r2SCAN run on Zr5N4(3 1 0) surface (space group I4/m) finished: surface energy σ = 1.65 J/m^2
r2SCAN run on Zr2SiSe (space group P63/mmc), spin-orbit: if heavy finished: phonon-limited resistivity at room temperature along the most conductive direction (r2SCAN, with any spin-orbit correction) = 25.38 uOhm cm, ρ_max/ρ_min over directions (r2SCAN, SOC-corrected where applicable) = 1.48, ρph(77 K) from Ziman's formula (r2SCAN, with any SOC correction) = 4.03 uOhm cm, (1/ρ)(dρ/dT) of the phonon-limited resistivity at room temperature in r2SCAN with any SOC correction = 0.373 % per K, Drude relaxation time at room temperature = 19.4 fs, unscreened plasma frequency ωp from the r²SCAN functional = 2.98 eV
r2SCAN run on trirutile-type Al2TeO6(1 1 0) surface finished: surface energy σ = 1.58 J/m^2
r2SCAN run on Ta2WTc(2 1 1) surface (space group Fm-3m) finished: workfunction = 4.06 eV
r2SCAN run on LiCaAsO4 (space group P31c) finished: net spin moment = 0.00 μB per atom
r2SCAN run on Ta2GaC MAX phase (space group P63/mmc) finished: root mean square Fermi velocity = 5.92 10⁵ m/s, unscreened plasma frequency along a = 5.76 eV, intraband plasma frequency for b-axis polarisation = 5.76 eV, ωp,c = 2.81 eV
r2SCAN run on PtSn4 (space group Ccce) finished: cell volume per atom = 23.9 Å³ per atom [expt.: volume = 23.39 Å³/atom (diffraction)]
a learned potential, at 300 K with vibrations, on a structure that the potential relaxed and DFT didn't run on YPtAsO6 (space group P312) finished: V(300 K) from an ML potential including phonons = 11.72 Å³ per atom
r2SCAN run on ordered Mg0.5Zn0.5O(1 1 2) surface (space group P-4m2) finished: ionization energy = 5.80 eV
r2SCAN run on Ti2AlO (space group P63/mmc) finished: shear modulus G = 109 GPa, elastic modulus = 268 GPa
r2SCAN run on ordered Ta0.75Nb0.25C (space group Cmmm) finished: net spin moment = 0.00 μB per atom
r2SCAN run on Sc3HfTc2Al2 (space group Pn-3m) finished: cell volume per atom = 17.9 Å³ per atom
r2SCAN run on LiTl2FeF6(1 1 1) surface (space group Fm-3m) (remark: may be polar) finished: surface energy σ = 0.47 J/m^2
Meep, on r2SCAN run on YPtCu (space group Pnma), gap: HSE06 finished: mask ΔBF between two pitches = 11.5 nm, dense L/S contrast of the mask = 93.8 %
r2SCAN run on LaSiO (space group R-3m) finished: cell volume per atom = 20.2 Å³ per atom
r2SCAN run on BeCo2N2(1 0 0) surface (space group Pm) (remark: may be polar) finished: surface energy σ = 1.27 J/m^2